First-principles data

At the r²SCAN level, W2ReFeB3 (Cmcm) shows a volume of 10.2 Å³/atom. According to r²SCAN, Ge2 Ni1 Y1 (Cmcm) has a volume of 17.6 Å³/atom. According to r²SCAN, Al1 Ga1 O6 Si1 Sr1 (P2<sub>1</sub>/c) has a volume of 11.3 Å³/atom. At the r²SCAN+rVV10 level, Br6 Hg7 P4 Sn1 (P2<sub>1</sub>3) shows a volume of 27.4 Å³/atom. Experiment gives Br6 Hg7 P4 Sn1 (P213) a volume of 27.06 Å³/atom (diffraction). According to r²SCAN+rVV10, Al1 Li1 Pd2 (I4/mmm) has a volume of 13.2 Å³/atom. At the r²SCAN+rVV10 level, In4GeTe3Se (Pa-3) shows a volume of 30.4 Å³/atom. According to r²SCAN, In1 N5 Y4 (R-3m) has a volume of 14.2 Å³/atom. At the r²SCAN level, PdSe (P42/m) shows a volume of 20.1 Å³/atom. In experiments on PdSe (P42/mbc), the volume is 19.50 Å³/atom (153 K, diffraction). According to r²SCAN, Cu1 Ir7 La16 O48 (P-1) has a volume of 14.6 Å³/atom. At the r²SCAN+rVV10 level, Mo1 Nb2 O14 S2 (R-3) shows a volume of 12.8 Å³/atom. According to r²SCAN, O8 Si1 Sn6 (F-43m) has a volume of 18.5 Å³/atom. Experiment gives O8 Si1 Sn6 (P63mc) a volume of 18.77 Å³/atom (diffraction). According to r²SCAN, marcasite-type RuP2 (Pnnm) has a volume of 14.6 Å³/atom. When it is measured, the volume is 14.42 Å³/atom (diffraction). At the r²SCAN+rVV10 level, Bi2 O9 Ti3 (Ima2) shows a volume of 12.5 Å³/atom. At the r²SCAN0 level, Ag7 Bi8 F32 Tl1 (P4/mmm) shows a volume of 15.3 Å³/atom. At the r²SCAN level, Ge8 Mn9 Pd10 (R3m) shows a volume of 15.2 Å³/atom. According to HSE, Bi1 Ni1 O6 Sr1 Ta1 (Pc) has a volume of 12.8 Å³/atom. At the r²SCAN level, N10 O6 Re4 Si5 Zn3 (R3m) (without spin polarization) shows a volume of 9.8 Å³/atom. At the r²SCAN level, GdBiO3 (Ama2) shows a volume of 18.2 Å³/atom. According to r²SCAN+rVV10, LuCdAsSe (P63mc) has a volume of 25.4 Å³/atom. According to r²SCAN+rVV10, Al1 As1 Ge2 O16 Ti4 (Cmmm) has a volume of 9.7 Å³/atom. At the r²SCAN level, Cu3 Na1 O4 (Pm-3n) shows a volume of 9.9 Å³/atom. At the r²SCAN level, Co3BeSi2P2 (R-3m) shows a volume of 11.4 Å³/atom. According to r²SCAN, Rb2BaSc9Hf6N18 (P-31m) has a volume of 12.8 Å³/atom. According to r²SCAN, Hf3 S1 Si2 (Pmmn) has a volume of 17.0 Å³/atom.